First-principles data

Ca5Sb3O [I4/mcm]
functional: DFT-r2SCAN
energy of formation: -1.66 eV/atom

TeSe2 [C2]
functional: the RPA on formation and cohesion (on r2SCAN's orbitals)
cohesive energy by the RPA: 2.33 eV per atom
formation energy by the RPA: -0.01 eV per atom

Mn2O8Sn3 [#12]
functional: DFT-r2SCAN
bulk modulus: 131 GPa

Ag2GeHgS2Se2 [#5]
functional: r2SCAN+rVV10
density: 6.15 g/cm³
energy above competing phases: 21 meV/atom
cohesive energy: 3.09 eV/atom

Sr3AsN [Pm-3m]
functional: DFT-r2SCAN
volume: 26.3 Å³/atom

Al2MgO4 spinel
functional: a learned potential, quasi-harmonic to first order, on a structure that the potential relaxed and DFT didn't
mean linear thermal expansion at 300 K by a learned potential: 5.3 10⁻⁶/K
mean linear thermal expansion from 300 to 1000 K by a learned potential: 7.4 10⁻⁶/K
mean Grüneisen parameter at 300 K by a learned potential: 1.12
thermal pressure coefficient at 300 K by a learned potential: 3.21 MPa/K
thermal expansion along a at 300 K by a learned potential: 5.3 10⁻⁶/K
thermal expansion along b at 300 K by a learned potential: 5.3 10⁻⁶/K
experiment: linear thermal expansion coefficient = 9 10⁻⁶/K (spinel, nominal average), Grüneisen parameter = 1.4 (spinel), linear thermal expansion coefficient = 7.45 10⁻⁶/K (spinel, single crystal, 298 to 1073 K)

Ga2Mo [#63]
functional: the RPA on formation and cohesion (on r2SCAN's orbitals)
cohesive energy by the RPA: 4.15 eV per atom
formation energy by the RPA: -0.217 eV per atom

HfMn [#221]
functional: PBEsol+DMFT at 600 K with a fixed double counting
magnetic ions' share of the states at the poorer edge of the gap by DMFT, taken as 0 if there is no gap or a wide band sets it: 0.00 %
mean lasting moment of the Mn atoms by DMFT: 1.18 μB

HfNbSn [#139]
functional: DFT-r2SCAN
volume: 20.9 Å³/atom

F6Li2V [#136]
functional: DFT-HSE06
theoretical band gap: 3.46 eV

CoP [#62]
functional: DFT-r2SCAN
volume: 11.3 Å³/atom
experiment: volume = 11.66 Å³/atom (diffraction)

CuC4H4O4·H2O [#2]
functional: the RPA on the spins' coupling (on r2SCAN+U's orbitals)
lead of parallel spins by the RPA: -13 meV per magnetic atom

LiNbO3-type ZnSnO3 [R3c]
functional: DFT-r2SCAN
volume: 11.2 Å³/atom

dolomite-type B2O6SnSr
functional: DD-r2SCANH with spin-orbit coupling
excess of the least direct gap over the band gap by DD-r2SCANH: 0.53 eV

O2RbSc [#194]
functional: DFT-r2SCAN
density: 4.61 g/cm³
energy above competing phases: -27 meV/atom
cohesive energy: 5.55 eV/atom

NaNb6Se8 [P-3], (14-50) surface
functional: DFT-r2SCAN
remark: perhaps lowered by a distortion
surface energy: 0.79 J/m2